crystal  symmetry  case  experimental value  theory  remark  calculated band-gap energy [eV]
monoclinic La4CSe3  P2/c, no. 13  -  -  r2SCAN meta-GGA  -  0.00
orthorhombic YInO3  Pnma, no. 62  (100) face, 5.8-Å-thick slab  bulk YInO3 (P63cm): band gap 3.8 eV (powder, diffuse reflectance edge)  HISS  -  4.12
hexagonal Ti3Al  P63/mmc, no. 194  (10-10) face, 19.7-Å-thick slab  bulk Ti3Al (P63/mmc): band gap 0 eV (metallic, no gap)  MGGAC  -  0.00
LuPb2  I4/mmm  (101) surface, 3.6 Å film  -  HSE06 hybrid DFT  -  0.00
orthorhombic KTlCu2Cl4  I222, no. 23  (010) face, 18.4-Å-thick slab  -  HSE06 hybrid DFT  -  4.08
tetragonal Cs2CdGeTe4  I-42m, no. 121  (100) face, 9.0-Å-thick slab  -  r2SCAN meta-GGA  -  1.60
tetragonal Pd4Au3Al  I4/mmm, no. 139  -  -  WC  -  0.00
trigonal LaLuO3  P3m1, no. 156  (11-20) face, 3.7-Å-thick slab  bulk LaLuO3 (perovskite, Pnma): optical gap 5.6 eV  DFT (PBEsol)  -  2.92
NbSnS2Se2  C2/m  -  -  r2SCAN meta-GGA  -  0.00
CaY4Rh5  P4/mmm  -  -  HSE12s  -  0.00
SrAlSiH  -  (11-20)-oriented film, roughly 8 Å in thickness, outermost H sites occupied by Br  -  HSE06 hybrid DFT  -  1.13
Ti8Pd2CoCu  C2/m  -  -  DFT (PBEsol)  doubtful: it relaxed to a cell whose proportions differ from the given one's by over 8%  0.00
tetragonal Pb3Sn2S4Se  I4mm, no. 107  (100) face, 8.3-Å-thick slab  -  HSE06 hybrid DFT  doubtful: the cells may differ in a second way, such as a distortion that only some of them made, so their differences needn't come from the stated change  1.50
La2InGaO6  C2/m  -  -  r2SCAN meta-GGA  -  3.83
orthorhombic SrAu2SnS4  I222, no. 23  (100) face, 9.7-Å-thick slab  -  HSE06 hybrid DFT  -  2.47
orthorhombic Cd2ZnS2Te  Imm2, no. 44  (100) face, 8.3-Å-thick slab  -  sX-LDA  -  1.98
Ti2Cu3Si  P63/mmc  (10-10) surface, 4.2 Å film  -  HSEsol  -  0.00
D024 TiPt3  -  -  -  HSE06 hybrid DFT  -  0.00
monoclinic K2TeBr4I2  C2/m, no. 12  (001) face, 6.4-Å-thick slab  -  HSE06 hybrid DFT  -  2.74
tetragonal Li2PtF6  P42/mnm, no. 136  (100) face, 9.3-Å-thick slab  -  mTASK  -  0.33
monoclinic Ti3Ni2Si4  C2/m, no. 12  (001) face, 20.4-Å-thick slab  -  v2-sregTM  -  0.00
Zr3Ir  I-42m  -  band gap 0 eV (a metal, no gap)  HISS  -  0.00
V3CoNi2  P4/mmm  (110) surface, 5.3 Å film  -  r2SCAN+rVV10  -  0.00
Ta2W  -  (001)-oriented film, roughly 10 Å in thickness, outermost Ta sites occupied by Ti  -  HSE06 hybrid DFT  -  0.00
La2YIn3S6  C2/m  -  -  sX-LDA  -  1.50
trigonal SrOs2O6  P-31m, no. 162  (11-20) face, 10.6-Å-thick slab  -  HISS+SOC  doubtful: the cells may differ in a second way, such as a distortion that only some of them made, so their differences needn't come from the stated change  0.86
triclinic SrMg5TeSe5  P1, no. 1  -  -  M11  -  7.47
tetragonal Mg3Au2In  P4/mmm, no. 123  (110) face, 9.4-Å-thick slab  -  HSE06 hybrid DFT  -  0.00
Ni2MoGe3  Pmc21  (110) surface, 9.8 Å film  -  HSE06 hybrid DFT  -  0.00
trigonal TaV3Ga2C2  P3m1, no. 156  (11-20) face, 7.4-Å-thick slab  -  r2SCAN+D3(BJ)-ATM  -  0.00
Au5Ag  -  (10-10) film, about 9 Å thick ({11-20} on the underlying hexagonal axes), with Mg for the outermost Au  -  HSE06 hybrid DFT  -  0.00
tetragonal SrPbSe2  P4/mmm, no. 123  (110) face, 9.2-Å-thick slab  -  HSE06 hybrid DFT  -  1.45